Task: estimate the GGA-PBEsol result for the (110) surface of NaI (Fm-3m) (4.5 Å film).
Answer: surface energy per unit area 0.19 J/m²

Task: estimate the LDA result for the (11-20) surface of RhCo (P-6m2) (5.2 Å film).
Answer: work function Φ 4.61 eV

Task: estimate the PBE+D3(BJ) result for ordered Hf<sub>0.8</sub>Zr<sub>0.2</sub>Se<sub>2</sub> (C2/m, monoclinic).
Answer: theoretical VBM–CBM gap 0.19 eV

Q: What does GGA-PBEsol give for the (100) surface of HfO2 (P42/nmc) (5.3 Å film)?
A: The theoretical VBM–CBM gap is 2.47 eV.
Experiment gives bulk HfO2 (amorphous) a band gap of 5.7 eV (electron energy loss spectroscopy).

Q: What does GGA-PBEsol give for the (11-20) surface of CuPt-ordered InAlP2 (R3m) (6.0 Å film)?
A: The surface energy per unit area is 0.85 J/m².

Task: estimate the GGA-PBE result for In<sub>3</sub>P<sub>2</sub>As (Imm2, orthorhombic) (remark: without LO-TO splitting).
Answer: highest optical phonon frequency at Γ 312 1/cm

Task: estimate the GGA-PBE result for the (11-20) surface of CaCd2P2 (P-3m1) (8.6 Å film).
Answer: E<sub>vac</sub> − E<sub>VBM</sub> 4.35 eV

Task: estimate the r²SCAN+D3(BJ)-ATM result for Sb<sub>Cd</sub> in defect chalcopyrite CdIn<sub>2</sub>Te<sub>4</sub> (I-4, tetragonal) (1/5 substitution) (remark: doubtful).
Answer: substitution energy E<sub>sub</sub> 2.76 eV

Q: What does GGA-PBEsol give for PdNi<sub>2</sub> (P-3m1, trigonal)?
A: The enthalpy of formation is 0.08 eV per atom.

Task: estimate the GGA-PBEsol result for the (11-20) PtPdNi<sub>2</sub>Si<sub>2</sub> surface (P3m1, trigonal) (thickness t = 3.9 Å) (remark: doubtful: it includes the strain energy of another functional's geometry).
Answer: surface energy per unit area 1.80 J/m²

Task: estimate the r²SCAN result for the (100) AgCuNiSn surface (Pmn2<sub>1</sub>, orthorhombic) (thickness t = 8.9 Å) (remark: doubtful: it includes the strain energy of another functional's geometry).
Answer: surface energy per unit area 1.01 J/m²

Q: What does MS2 give for GaAl<sub>3</sub>As<sub>2</sub>P<sub>2</sub> (Pm, monoclinic) (remark: doubtful: it includes the strain energy of another functional's geometry)?
A: The enthalpy of formation is -0.59 eV per atom.

Q: What does GGA-PBE give for P<sub>C</sub> (next to 3 Nb and 3 Ta) in ordered Ta<sub>0.5</sub>Nb<sub>0.5</sub>C (P-6m2, hexagonal) (doped with 25% phosphorus and biaxially strained by +1.5% in the (0001) plane)?
A: The mean density of states in a window of roughly ±0.4 eV centred on E<sub>F</sub> is 0.642 states/eV per atom.

Task: estimate the LDA result for GeSb2STe3 (R3m) (remark: doubtful: the gap is so narrow that the bands may be inverted).
Answer: harmonic mean of the directional hole effective masses 0.092 m₀

Task: estimate the PET-MAD-S 1.6 (machine-learned potential) result for ordered Ta<sub>0.2</sub>Nb<sub>0.8</sub>N (I4/m, tetragonal).
Answer: enthalpy of formation -1.19 eV per atom

Q: What does PET-OMAD-S (machine-learned potential) give for the (110) Ti<sub>2</sub>Ag surface (I4/mmm, tetragonal) (thickness t = 16.1 Å)?
A: The surface energy per unit area is 1.86 J/m².

Q: What does GGA-PBEsol give for LuSbO<sub>3</sub> (R-3, rhombohedral)?
A: The enthalpy of formation is -2.43 eV per atom.

Task: estimate the revPBE result for the (010) YNbO<sub>4</sub> surface (P2/c, monoclinic) (thickness t = 10.8 Å).
Answer: E<sub>vac</sub> − E<sub>CBM</sub> 3.66 eV

Q: What does LDA give for LaY<sub>3</sub>Sc<sub>4</sub>O<sub>12</sub> (Pm, monoclinic)?
A: The theoretical VBM–CBM gap is 4.29 eV.

Task: estimate the GGA-PBEsol result for Sn<sub>3</sub>SeTe<sub>2</sub> (P-3m1, trigonal).
Answer: lattice constant a 4.356 Å and lattice parameter c 10.67 Å

Q: What does RPBE give for the (100) tetragonal rutile SnO<sub>2</sub> surface (thickness t = 7.2 Å)?
A: The surface energy per unit area is 0.85 J/m².

Q: What does PBE+D3(BJ) give for a neutral Ga-on-Al antisite (site 1 of 2) in InGaAl2N4 (Pm) (32-atom cell, from the pure elements) (remark: doubtful: it includes the strain energy of another functional's geometry)?
A: The E<sub>form</sub> is 1.94 eV.

Q: What does MEAM (force field) give for the (001) TiN surface (thickness t = 19.1 Å)?
A: The surface energy per unit area is 1.30 J/m².

Q: What does GGA-PBEsol give for the (11-20) BeGeAs<sub>2</sub> surface (P3m1, trigonal) (thickness t = 3.8 Å)?
A: The surface energy per unit area is 0.64 J/m².

Task: estimate the GGA-PBEsol result for HfZr2SnO8 (I-4).
Answer: theoretical density 7.543 g/cm³, average distance from each atom to its closest neighbor 2.032 Å, lattice constant a 5.065 Å, lattice parameter c 10.43 Å, mean bond length at the Hf site for 4-fold coordination 2.076 Å and mean bond length at the Sn site for 4-fold coordination 1.981 Å

Q: What does GGA-PBE give for Fe3CuCo4Mn4Ni4 (I4mm)?
A: The mean density of states in a window of roughly ±0.4 eV centred on E<sub>F</sub> is 0.762 states/eV per atom, the spin polarization near the Fermi level is -25.92 %, the maximum site-projected spin moment is 3.303 μB and the excess enthalpy over a mechanical mixture of P4mm FeCoMnNi and P4mm CuCoMnNi is -14.01 meV per atom.

Q: What does GGA-PBEsol give for ordered Ta<sub>0.5</sub>Nb<sub>0.5</sub>Cr<sub>2</sub> (P6<sub>3</sub>mc, hexagonal)?
A: The theoretical VBM–CBM gap is 0.00 eV.

Task: estimate the HSE06@PBE result for the (11-20) rhombohedral BiAlO<sub>3</sub> surface (thickness t = 10.8 Å).
Answer: theoretical minimum direct band gap 3.617 eV

Task: estimate the r²SCAN result for cinnabar-type HgSe.
Answer: average volume per atom 27.8 Å³ per atom
Measurements on HgSe (F-43m) find a volume of 28.15 Å³/atom (diffraction).

Task: estimate the rVV10 result for the (11-20) PbCdSSe surface (P3m1, trigonal) (thickness t = 8.1 Å).
Answer: theoretical minimum direct band gap 1.418 eV

Task: estimate the r²SCAN+D3(BJ) result for WMo3S8 (Cm).
Answer: lattice constant a 6.339 Å, cell length b 24.68 Å and lattice parameter c 3.169 Å

Task: estimate the GGA-PBE result for N<sub>C</sub> in LiC<sub>6</sub> (Cmmm, orthorhombic) (1/24 substitution).
Answer: mean density of states in a window of roughly ±0.4 eV centred on E<sub>F</sub> 0.159 states/eV per atom